Computed values

Zr2VCN2 in I4mm, fixed Ti2VCN2 cell by DFT-PBE → density of states within about 0.2 eV of the Fermi energy 0.400 states/eV per atom
body-centered cubic K by DFT (LDA) → density of states within about 0.2 eV of the Fermi energy 0.714 states/eV per atom, average Fermi velocity 8.229 10⁵ m/s
YRu2Si2 in I4/mmm, fixed LaRu2Si2 cell by DFT-r2SCAN → density of states within about 0.2 eV of the Fermi energy 0.450 states/eV per atom, Drude ħω_p (rms average over x, y and z) 4.440 eV, basal-plane Drude plasma energy ħω_p 4.006 eV, unscreened plasma frequency along c 5.200 eV, ρ0λ averaged over transport directions 14.67 10⁻¹⁶ Ω m², in-plane ρλ product 17.43 10⁻¹⁶ Ω m²
Ag, at a pressure of 3 GPa by SCC-DFTB (tight binding) → density of states within about 0.2 eV of the Fermi energy 0.330 states/eV per atom, average Fermi velocity 11.80 10⁵ m/s
D022 TiAl3 by DFT-PBEsol → density of states within about 0.2 eV of the Fermi energy 0.436 states/eV per atom, average Fermi velocity 4.599 10⁵ m/s, Drude ħω_p (rms average over x, y and z) 4.250 eV, basal-plane Drude plasma energy ħω_p 4.363 eV, unscreened plasma frequency along c 4.015 eV, ρ0λ averaged over transport directions 14.25 10⁻¹⁶ Ω m²
TaSiC2 in P3m1 by LAK → density of states within about 0.2 eV of the Fermi energy 0.451 states/eV per atom, average Fermi velocity 3.323 10⁵ m/s
IrAl3 in P63/mmc by DFT-r2SCAN → density of states within about 0.2 eV of the Fermi energy 0.204 states/eV per atom
V in Im-3m, +1% biaxial strain parallel to (001), zero out-of-plane strain by DFT-PBEsol → density of states within about 0.2 eV of the Fermi energy 1.746 states/eV per atom, average Fermi velocity 4.006 10⁵ m/s, Drude ħω_p (rms average over x, y and z) 8.246 eV, basal-plane Drude plasma energy ħω_p 8.220 eV, unscreened plasma frequency along c 8.297 eV, ρ0λ averaged over transport directions 3.440 10⁻¹⁶ Ω m²; vs experiment: unstrained V (Im-3m): plasma energy = 5.29 eV (from infrared Drude fit, optical), plasma energy = 4.92 eV (from infrared Drude fit, optical), plasma energy = 4.9 eV (295 K, Drude fit)
TiLi2Al in Fm-3m by optB88-vdW → density of states within about 0.2 eV of the Fermi energy 0.607 states/eV per atom, average Fermi velocity 3.194 10⁵ m/s, G_Hill 45.18 GPa, polycrystalline Young's modulus (Hill) 107.9 GPa, C11 88.36 GPa, C12 43.87 GPa
ZrCu2In in Fm-3m by DFT (LDA) → density of states within about 0.2 eV of the Fermi energy 0.318 states/eV per atom, average Fermi velocity 7.067 10⁵ m/s
NiSi2 in Fm-3m, -1.5% uniaxial strain along [001] by DFT-PBEsol → density of states within about 0.2 eV of the Fermi energy 0.294 states/eV per atom, average Fermi velocity 6.545 10⁵ m/s, Drude ħω_p (rms average over x, y and z) 5.499 eV, basal-plane Drude plasma energy ħω_p 5.571 eV, unscreened plasma frequency along c 5.354 eV, ρ0λ averaged over transport directions 13.01 10⁻¹⁶ Ω m²; vs experiment: unstrained NiSi2 (Fm-3m): plasma energy = 4.6 eV (Drude fit to optical constants); unstrained NiSi2 (Fm-3m): plasma energy = 4.6 eV
Heusler ZrNi2Ga in Fm-3m by DFT-PBEsol → density of states within about 0.2 eV of the Fermi energy 0.790 states/eV per atom, average Fermi velocity 3.308 10⁵ m/s
cubic ReO3 in Pm-3m, at 5 GPa by DFT-PBE (remark: doubtful) → density of states within about 0.2 eV of the Fermi energy 0.213 states/eV per atom
IrAg in P-6m2 by DFT-r2SCAN → density of states within about 0.2 eV of the Fermi energy 1.047 states/eV per atom, average Fermi velocity 3.467 10⁵ m/s, Drude ħω_p (rms average over x, y and z) 6.168 eV, basal-plane Drude plasma energy ħω_p 7.394 eV, unscreened plasma frequency along c 2.182 eV, ρ0λ averaged over transport directions 8.732 10⁻¹⁶ Ω m²
ordered MoAs0.5P0.5 in P-6m2 by DFT-PBE → density of states within about 0.2 eV of the Fermi energy 0.428 states/eV per atom, average Fermi velocity 5.742 10⁵ m/s
hexagonal close-packed Mg by DFT-PBEsol → density of states within about 0.2 eV of the Fermi energy 0.377 states/eV per atom, average Fermi velocity 9.947 10⁵ m/s, Drude ħω_p (rms average over x, y and z) 7.753 eV, basal-plane Drude plasma energy ħω_p 7.566 eV, unscreened plasma frequency along c 8.113 eV, ρ0λ averaged over transport directions 9.406 10⁻¹⁶ Ω m²
CdSe in P6_3/mmc by DFT (LDA) → density of states within about 0.2 eV of the Fermi energy 0.102 states/eV per atom
Ta3TiC4 in P4/mmm by LDA+SOC → density of states within about 0.2 eV of the Fermi energy 0.331 states/eV per atom
face-centered cubic Pb by DFT-PBE → density of states within about 0.2 eV of the Fermi energy 0.497 states/eV per atom, average Fermi velocity 14.13 10⁵ m/s
Li5Zr2 in R-3m by DFT-PBEsol → density of states within about 0.2 eV of the Fermi energy 0.720 states/eV per atom, G_Hill 13.31 GPa, polycrystalline Young's modulus (Hill) 34.18 GPa, C11 49.87 GPa, C12 15.55 GPa, C13 13.94 GPa
ZrHfN2 in R-3m by DFT-PBEsol → density of states within about 0.2 eV of the Fermi energy 0.309 states/eV per atom, average Fermi velocity 8.687 10⁵ m/s, G_Hill 165.9 GPa, polycrystalline Young's modulus (Hill) 415.2 GPa, C11 489.7 GPa, C12 155.1 GPa
LaAl2Ge2 in P-3m1, +2% uniaxial strain along [0001], other dimensions held by AM05 → density of states within about 0.2 eV of the Fermi energy 0.370 states/eV per atom, ΔE vs. the undeformed cell 3.472 meV per atom, σ_uniaxial (tensile > 0) 2.315 GPa
alpha-Zr in P6_3/mmc by DFT (LDA) → density of states within about 0.2 eV of the Fermi energy 1.038 states/eV per atom, Drude ħω_p (rms average over x, y and z) 4.191 eV, basal-plane Drude plasma energy ħω_p 4.014 eV, unscreened plasma frequency along c 4.522 eV, ρ0λ averaged over transport directions 12.37 10⁻¹⁶ Ω m², in-plane ρλ product 14.65 10⁻¹⁶ Ω m²
TiWRuAl in F-43m by LDA+SOC → density of states within about 0.2 eV of the Fermi energy 1.091 states/eV per atom, average Fermi velocity 3.261 10⁵ m/s